Simulation summary

crystal	space group	case	experiment	method	remark	theoretical band gap [eV]
cubic perovskite KSnI3	Pm-3m	-	-	LAK	-	0.40
tetragonal ordered Sn$_{0.5}$Si$_{0.5}$O$_2$	I4$_1$/a, tetragonal	-	-	LDA	-	1.64
ZnTe	-	-	band gap = 2.39 eV (2 K)	PBE0	-	2.79
alpha-GeS	Pnma, orthorhombic	at 2 GPa	GeS (orthorhombic, Pnma) at ambient pressure: band gap = 1.65 eV (direct)	r2SCAN	-	1.25
Ti2GeSi3	C222	+5.4% shear strain between [010] and [001]	-	LAK	-	0.00
orthorhombic Ga$_3$AlP$_2$As$_2$	Pmm2, orthorhombic	-	-	HSE06@PBE	-	1.84
orthorhombic Sn	Imma, orthorhombic	-1.5% biaxial strain parallel to (001)	unstrained Sn (α, Fd-3m): band gap = 0.0 eV (300 K)	LDA	-	0.00
trigonal Sr$_3$ZrTi$_2$O$_9$	P$\bar{3}$m1, trigonal	uniaxial strain ε = +1.5% along [0001]	-	PBE	-	2.20
tetragonal ordered Zn$_{0.5}$Hg$_{0.5}$S	P$\bar{4}$m2, tetragonal	uniaxial strain ε = +0.75% along [100]	-	HSE06	-	1.63
ordered ReS1.5Se0.5	P3m1	-	-	SCAN	-	0.00
Sn2GeSi3Sb8	Pm	-	-	PBE	-	0.00
YInNb2S4Se4	-	sheet	-	r2SCAN	doubtful: the gap is so narrow that the bands may be crossed or inverted	0.12